According to LAK, K2PbSnO3 in C2 (-1% biaxial strain in the (001) plane) has a theoretical smallest direct gap of 1.526 eV. According to PET-OMat-S (machine-learned potential), monoclinic MnMg2Se3 in C2/m, No. 12 (+1% biaxial strain parallel to (100)) has an energy relative to the unstrained cell of 1.610 meV/atom and a mean in-plane stress, positive in tension of 1.247 GPa. At the SevenNet-l3i5 (machine-learned potential) level, neodymium iridate pyrochlore (+1.5% biaxial strain parallel to (001)) shows an energy relative to the unstrained cell of 4.790 meV/atom and a mean in-plane stress, positive in tension of 3.912 GPa. At the rSCAN level, monoclinic PtSn2TiSe8 in C2/m, No. 12 (remark: doubtful: the gap is so narrow that the bands may be inverted) shows a hole mass (harmonic mean over directions) of 0.526 m_e. According to PBE+D3(BJ), monoclinic potassium hexachloroniobate(V) in P21, No. 4 has a shortest distance from Nb to another atom of 2.361 Å. According to PBE, Ruddlesden-Popper MnSr2O4 (shear strain of +3.38% between the [100] and [001] directions) (remark: doubtful) has a mean electron effective mass of 0.38 electron masses. According to HSE06@PBE, tetragonal ordered Mg0.5Zn0.5O in P-4m2, No. 115 (-0.75% biaxial strain parallel to (001)) has a theoretical band gap of 3.60 eV. Experiment gives Mg0.5Zn0.5O (alloy) a band gap of 4.5 eV (film). According to PET-OMat-S (machine-learned potential), rock-salt europium monosulfide in Fm-3m, No. 225 (+1.6% strain along [111], no Poisson relaxation) has an energy relative to the unstrained cell of 1.688 meV/atom and a uniaxial stress, positive in tension of 1.349 GPa. According to LDA, L12 Pt3Fe (remark: not the ground state) has a lowest optical phonon at the zone centre (negative if imaginary) of 114.0 cm⁻¹. At the rev-vdW-DF2 level, BePbF4 in Pnma (at 2 GPa) shows a longest distance from Pb to its first shell of neighbours of 2.478 Å and a change in volume of -8.625 %. According to PW91, cubic strontium titanium oxide in Pm-3m, No. 221 (remark: doubtful) has a hole mass (harmonic mean over directions) of 1.179 m_e. At the LDA level, hexagonal ordered W0.5Mo0.5Se2 in P-6m2, No. 187 (+1.6% biaxial strain parallel to (0001)) shows a theoretical band gap of 0.71 eV. Experimentally, W0.5Mo0.5Se2 (monolayer, P63/mmc) has an optical gap of 1.57 eV (monolayer, 300 K, photoluminescence). At the MACE-MPA-0 (machine-learned potential) level, cubic perovskite cesium calcium chloride in Pm-3m, No. 221 shows a lowest optical phonon at the zone centre (negative if imaginary) of 42.78 cm⁻¹. At the rVV10 level, trigonal WSnS2Se2 in P3m1, No. 156 shows a density of 6.415 g/cm³, a mean distance to the nearest neighbour of 2.582 Å, a lattice constant a of 3.613 Å, a lattice constant c of 12.01 Å and a mean distance from the W site to its 6 nearest neighbours of 2.560 Å. At the r2SCAN level, tetragonal ZrAl2BaO6 in P4/mmm, No. 123 shows a formation energy of -3.22 eV per atom. According to LAK, PbSi5Ge6 in Cm has a theoretical smallest direct gap of 0.441 eV. At the PBE level, orthorhombic strontium stannate in Imma, No. 74 (+1.6% [100] uniaxial strain) shows a volume of 13.9 Å³ per atom. As measured, unstrained SrSnO3 (Pnma) has a volume of 13.07 Å³/atom (diffraction). According to MACE-MPA-0+D3(BJ) (machine-learned potential), monoclinic magnesium metasilicate in C2/m, No. 12 has a shear modulus (Hill average) of 66.50 GPa and a Young's modulus (Hill average) of 177.8 GPa. Experimentally, MgSiO3 (perovskite, Pnma) has a shear modulus of 184 GPa (isotropic aggregate value). Experimentally, MgSiO3 (phase not stated) has a Young's modulus of 90 GPa (ceramic). According to PBE, rhombohedral Al2RuBiO6 in R3, No. 146 has a net magnetic moment of 0.10 μB per atom. At the r2SCAN level, tetragonal Tc2ThSi2 in I4/mmm, No. 139 (+0.8% biaxial strain parallel to (001)) shows a lowest optical phonon at the zone centre (negative if imaginary) of 75.44 cm⁻¹. According to PET-OMat-S (machine-learned potential), rock-salt titanium mononitride (+1% strain along [001], no Poisson relaxation) has an energy relative to the unstrained cell of 1.511 meV/atom and a uniaxial stress, positive in tension of 4.946 GPa. At the PBE level, rhombohedral InSc2BN4 in R-3m, No. 166 shows a hole mass (harmonic mean over directions) of 0.710 m_e. At the PBE level, a two-dimensional crystal of gallium(II) sulfide (under an in-plane biaxial strain of +1.2%) shows an ionization potential of 6.21 eV. According to SevenNet-0 (machine-learned potential), orthorhombic MoSeTe in Pmmn, No. 59 (remark: doubtful: it includes the strain energy of another functional's geometry) has an energy relative to the Pm order of -10.89 meV/atom. At the PBE level, monoclinic Al3GaSc4N8 in Pm, No. 6 (+1% [100] uniaxial strain) shows a theoretical band gap of 0.69 eV. According to PBE, tetragonal vanadium dioxide in I41/amd, No. 141 (P = 3 GPa) has a volume of 10.8 Å³ per atom. Measurements on VO2 (P21/c) at ambient pressure find a volume of 9.79 Å³/atom (diffraction). According to PBE+D3(BJ), orthorhombic W3NbSe8 in Pmm2, No. 25 (-3% [100] uniaxial strain) has a density of states within about 0.4 eV of the Fermi level of 0.283 states/eV per atom, an energy relative to the unstrained cell of 11.41 meV/atom and a uniaxial stress, positive in tension of -6.110 GPa. At the HSE06@PBE level, HgInGaSe4 in Aem2 (at 0.5 GPa) shows a theoretical band gap of 1.08 eV. According to SCAN, trigonal ordered CdS0.5Te0.5 in P3m1, No. 156 ((0001) biaxial strain, ε∥ = +1.5%, ε⊥ = 0) has an energy relative to the unstrained cell of 3.453 meV/atom and a mean in-plane stress, positive in tension of 1.420 GPa. According to PET-OMat-S+D3(BJ) (machine-learned potential), orthorhombic AlGa3P2As2 in Amm2, No. 38 (-1.2% [010] uniaxial strain) has an energy relative to the unstrained cell of 1.087 meV/atom and a uniaxial stress, positive in tension of -1.405 GPa. According to MACE-MPA-0 (machine-learned potential), tetragonal AlY2ScN4 in P4mm, No. 99 has a formation energy of -1.46 eV per atom. At the PBEsol level, orthorhombic CuAgMg in Imma, No. 74 (-2% [010] uniaxial strain) shows a lattice constant a of 4.987 Å, a lattice constant b of 5.348 Å, a lattice constant c of 7.303 Å, a density of 6.675 g/cm³, a mean distance to the nearest neighbour of 2.680 Å and a shortest distance from Ag to its first shell of neighbours of 2.584 Å.